Bi<sub>6</sub>Sn<sub>3</sub>Ce<sub>2</sub>La (#12) (+3% [010] uniaxial strain) was studied in MACE-MPA-0 (machine-learned potential), where its cell volume per atom equals 30 Å³ per atom.
C<sub>3</sub>H<sub>9</sub>ClSi (#11) (+3.6% [001]/[010] shear strain) was studied in HSE06+BSE, where its lowest direct exciton binding energy equals 1.544 eV, its lowest bright exciton energy equals 6.093 eV and its refractive index at λ = 589 nm from the Bethe–Salpeter equation equals 1.668.
Within r2SCAN+rVV10, C10H8Br2F2N2Pd (P-1) is found to have an effective mass of electrons of 2.28 m_0.
CsPbBr3 (Cmcm) (+2% uniaxial strain along [100], other dimensions held) was studied in hybrid DFT (HSE06), where its average nearest-neighbor distance equals 3.174 Å, its shortest center-to-vertex distance in the Pb coordination polyhedron equals 3.023 Å and its maximum first-shell Pb–neighbour separation r<sub>max</sub> equals 3.091 Å.
Within DFT (r2SCAN), Zn<sub>2</sub>CoIr (#123) is found to have a crystal density of 12.23 g/cm³, an average nearest-neighbor distance of 2.551 Å, a unit cell dimension a of 2.902 Å, a c lattice constant of 6.157 Å and an average nearest-neighbor distance at the 14-coordinate Zn site of 2.735 Å.
IrGe (#194) was studied in PET-OMAD-S (machine-learned potential), where its cell volume per atom equals 16 Å³ per atom. As measured, IrGe (Pnma) has a volume of 15.37 Å³/atom (diffraction).
Mg<sub>2</sub>AsN<sub>3</sub> (#64) was studied in hybrid DFT (HSE06), where its calculated direct band gap equals 3.238 eV.
SiO<sub>2</sub> (#19) was studied in non-SCC DFTB (tight binding), where its cell volume per atom equals 14 Å³ per atom. In experiments on SiO2 (P3221), the volume is 12.56 Å³/atom (diffraction).
FeSc<sub>2</sub>Mg (#123) (ε<sub>biax</sub> = -1% in the (001) plane) was studied in DFT-LDA (remark: doubtful), where its average v<sub>F</sub> equals 3.714 10⁵ m/s.
Ti<sub>7</sub>C<sub>2</sub>N<sub>5</sub> (#12) (at 4 GPa) was studied in DFT (PBEsol), where its density of states within about 0.4 eV of the Fermi energy equals 0.359 states/eV per atom.
Within DFT (r2SCAN), VTiHf<sub>2</sub>O<sub>8</sub> (#59) is found to have an E<sub>form</sub> of -3.4 eV atom⁻¹.
Na2HgSnCl6 (R3) was studied in rMGGAC, where its direction-averaged hole mass m<sub>h</sub> (harmonic mean) equals 1.413 m_0.
Within GFN1-xTB (tight binding), BN (#187) (+1% [1-100] uniaxial strain) (remark: doubtful) is found to have an effective mass of electrons of 1.51 m_0.
Ga<sub>2</sub>Ir<sub>2</sub>Mg (#127) (at 6 GPa) was studied in hybrid DFT (HSE06), where its calculated bandgap energy equals 0.0 eV.
Within SevenNet-0 (machine-learned potential), Al<sub>2</sub>CrZr<sub>3</sub>C<sub>2</sub> (#156) is found to have a compression modulus of 125 GPa.
HfSn3S7Se (R3m) was studied in rSCAN, where its calculated direct band gap equals 1.032 eV.